Computed values

Calculations on Zn2SiO4-V (space group Imma) (+3% biaxial strain in the (001) plane) with HSE06 yield a length of lattice vector a of 5.925 angstrom, a lattice parameter b of 11.87 angstrom, a lattice constant c of 8.143 angstrom, a density of 5.169 g/cm3, an average nearest-neighbor distance of 1.795 angstrom and a minimum distance from Si to its nearest neighbors of 1.640 angstrom. As measured, Zn2SiO4 (Imma) has a = 5.74, b = 11.507, c = 8.396 Å (diffraction, on the paper's own axes). As measured, unstrained Zn2SiO4 (beta (modified spinel), Imma) has a density of 5.34 g/cm³.

Calculations on Sr6IrO (space group P-31m) with r2SCAN yield a length of lattice vector a of 7.229 angstrom, a lattice constant c of 7.117 angstrom, a density of 3.784 g/cm3, an average nearest-neighbor distance of 2.706 angstrom, a minimum distance from Ir to its nearest neighbors of 2.866 angstrom and a longest center-to-vertex distance in the Ir coordination polyhedron of 2.866 angstrom.

With HSE06, we obtain for Sr2CN2H2 (space group P-3m1) a length of lattice vector a of 4.055 angstrom, a lattice constant c of 8.356 angstrom, a density of 3.031 g/cm3 and an average nearest-neighbor distance of 1.956 angstrom.

With r2SCAN, we obtain for Zr5TaSi4 (space group P4/m) (+1.2% biaxial strain in the (001) plane) a length of lattice vector a of 7.059 angstrom, a lattice constant c of 3.696 angstrom, a density of 6.757 g/cm3, an average nearest-neighbor distance of 2.639 angstrom, a minimum distance from Si to its nearest neighbors of 2.464 angstrom and a longest center-to-vertex distance in the Si coordination polyhedron of 2.857 angstrom.

Calculations on Ca2V3O8 (space group C2/m) (-0.75% biaxial strain in the (001) plane) with HSE06 yield a length of lattice vector a of 11.07 angstrom, a lattice parameter b of 6.123 angstrom, a lattice constant c of 4.878 angstrom, a density of 3.882 g/cm3, an average nearest-neighbor distance of 1.908 angstrom and a minimum distance from Ca to its nearest neighbors of 2.284 angstrom.

With r2SCAN, we obtain for IrPdNi4Ge4Si2 (space group I4mm) a length of lattice vector a of 5.377 angstrom, a lattice constant c of 11.44 angstrom, a density of 8.835 g/cm3, an average nearest-neighbor distance of 2.366 angstrom, a minimum distance from Si to its nearest neighbors of 2.305 angstrom and a longest center-to-vertex distance in the Si coordination polyhedron of 2.695 angstrom.

Calculations on MnNi5Ga6 (space group Immm) with PBEsol (remark: not the ground state) yield a length of lattice vector a of 4.000 angstrom, a lattice parameter b of 5.934 angstrom, a lattice constant c of 12.11 angstrom, a density of 8.859 g/cm3, an average nearest-neighbor distance of 2.467 angstrom and a minimum distance from Ga to its nearest neighbors of 2.455 angstrom.

Calculations on NbW3S4Se4 (space group P-6m2) (-3% biaxial strain in the (0001) plane) with r2SCAN+D3(BJ) yield a length of lattice vector a of 3.169 angstrom, a lattice constant c of 25.64 angstrom, a density of 8.105 g/cm3, an average nearest-neighbor distance of 2.456 angstrom, a minimum distance from Nb to its nearest neighbors of 2.549 angstrom and a longest center-to-vertex distance in the Nb coordination polyhedron of 2.549 angstrom.

With PBEsol, we obtain for Mn4N (space group Pm-3m) (+0.8% uniaxial strain along [111]) (remark: doubtful) a length of lattice vector a of 3.694 angstrom, a density of 7.702 g/cm3, an average nearest-neighbor distance of 1.998 angstrom, a minimum distance from Mn to its nearest neighbors of 1.847 angstrom, a longest center-to-vertex distance in the Mn coordination polyhedron of 2.621 angstrom and a mean ε_trans of -0.210 %. As measured, unstrained Mn4N (Pm-3m) has a density of 6.789 g/cm³ (X-ray density). As measured, unstrained Mn4N (perovskite, Pm-3m) has a = 3.871 Å (293 K).

With r2SCAN, we obtain for InAl2N2P (space group P3m1) a length of lattice vector a of 3.482 angstrom, a lattice constant c of 8.702 angstrom, a density of 4.139 g/cm3 and an average nearest-neighbor distance of 2.048 angstrom.

Calculations on ordered Zr0.75Ti0.25O2 (space group Pmm2) with r2SCAN yield a length of lattice vector a of 3.552 angstrom, a lattice parameter b of 7.106 angstrom, a lattice constant c of 5.235 angstrom, a density of 5.649 g/cm3 and an average nearest-neighbor distance of 2.001 angstrom.

Calculations on BF2 (space group Fm-3m) with r2SCAN+rVV10 (remark: doubtful: two programs disagree under rev-vdW-DF2) yield a length of lattice vector a of 4.769 angstrom.

Calculations on TaTi3C2Ge2 (space group Pmm2) (+0.8% uniaxial strain along [001]) with r2SCAN yield a length of lattice vector a of 3.044 angstrom, a lattice parameter b of 5.748 angstrom, a lattice constant c of 6.567 angstrom, a density of 7.138 g/cm3, an average nearest-neighbor distance of 2.314 angstrom and a minimum distance from Ta to its nearest neighbors of 2.231 angstrom.

Calculations on YCu4Al2 (space group I4/mmm) with r2SCAN yield a length of lattice vector a of 6.354 angstrom, a lattice constant c of 5.108 angstrom, a density of 6.394 g/cm3, an average nearest-neighbor distance of 2.509 angstrom, a minimum distance from Cu to its nearest neighbors of 2.418 angstrom and a longest center-to-vertex distance in the Cu coordination polyhedron of 3.073 angstrom.

Calculations on Be2Zn3Se5 (space group R3m) with r2SCAN yield a length of lattice vector a of 3.867 angstrom, a lattice constant c of 47.59 angstrom, a density of 4.922 g/cm3 and an average nearest-neighbor distance of 2.330 angstrom.

Calculations on Pb3SnMgTe5 (space group R3m) (-3% uniaxial strain along [11-20]) with r2SCAN yield a length of lattice vector a of 4.554 angstrom, a lattice constant c of 56.39 angstrom, a density of 7.087 g/cm3, an average nearest-neighbor distance of 3.070 angstrom, a minimum distance from Mg to its nearest neighbors of 2.902 angstrom and a longest center-to-vertex distance in the Mg coordination polyhedron of 3.739 angstrom.